MgSn3Sb4 [Pm-3m, #221] by r2SCAN → net magnetization 0.0 Bohr magnetons per atom
V2IClF4 [Pmma, #51] by r²SCAN+U+rVV10 (remark: the magnetic order is undecided) → highest magnetic moment on any atom 1.59 μ_B, Js 0.31 T, absolute spin polarisation at the Fermi level 100 %, min(E_non-FM) − EFM 0.1 meV per magnetic atom
NaGdTiMoO6 [P2_1, #4] by r²SCAN+U, with HSE06's ε∞ → maximum phonon frequency ω_max at Γ (with NAC) 772 cm-1, largest principal refractive index 2.69
AgInTe2 [I-42d], temperature: 600, bands: hse06, carriers: electrons, doping: 19 by strained cells' levels (r²SCAN, without spin-orbit coupling) → deformation potential Ξ of the conduction band 5.3 eV
CaMgZn2O4 [Cmc2_1, #36] by r2SCAN (remark: without LO-TO splitting) → maximum zone-center phonon frequency (no LO-TO splitting) 551 cm-1
Lu3Sc2Ge3 [P6_3/mcm, #193] by r2SCAN → E_hull (compound itself excluded from the hull) -6 meV atom⁻¹, density of states at the Fermi energy 0.51 per eV per atom
KMo6S8 [R-3, #148] by r2SCAN → heat of formation -0.9 eV atom⁻¹
WMoI4 [Cmc21], (100) surface by r2SCAN → E_surf 0.1 J m⁻²
NdOF [Pnma] by r²SCAN+rVV10 → cell volume per atom 15 Å³ per atom; vs lab value: NdOF (R-3m): volume = 14.74 Å³/atom (diffraction)
ordered Cd0.5Zn0.5Ga [P4_2/mnm, #136] by r2SCAN → net magnetization 0.0 Bohr magnetons per atom
Hg3O [P3_121, #152] by r²SCAN+D4 → mass per unit volume 12.52 g/cm3, E_hull (compound itself excluded from the hull) 29 meV atom⁻¹
fluorite-type CoSi2 [Fm-3m] by revTPSS → net magnetization 0.0 Bohr magnetons per atom
CaPt2AuB [I4mm, #107] by r2SCAN → mass per unit volume 13.04 g/cm3, E_hull (compound itself excluded from the hull) 27 meV atom⁻¹, E_coh 5.31 eV atom⁻¹, density of states at the Fermi energy 0.13 per eV per atom
ordered Cd0.5Zn0.5Sb [Pca2_1, #29], temperature: 300 by Boltzmann equation in r²SCAN+rVV10 → average lattice thermal conductivity at 300 K from the Boltzmann transport equation with r2SCAN 0.58 W/mK, κ_lat along the lowest-conductivity axis (T = 300 K, BTE, r²SCAN) 0.47 W/mK, κL,max/κL,min at 300 K (r2SCAN, BTE) 1.40, mean ratio of phonon line width to phonon frequency at 300 K (DFT-BTE, r2SCAN) 7.03 %, relative coherence contribution to the lattice thermal conductivity at 300 K (BTE, r2SCAN) 28.46 %
MoReTc2 [P4_2/mmc, #131] by r2SCAN → net magnetization 0.0 Bohr magnetons per atom
Sc2ZrN3 [P6_3/mmc, #194] by r2SCAN → mass per unit volume 5.33 g/cm3, E_hull (compound itself excluded from the hull) 57 meV atom⁻¹, E_coh 6.77 eV atom⁻¹, density of states at the Fermi energy 0.05 per eV per atom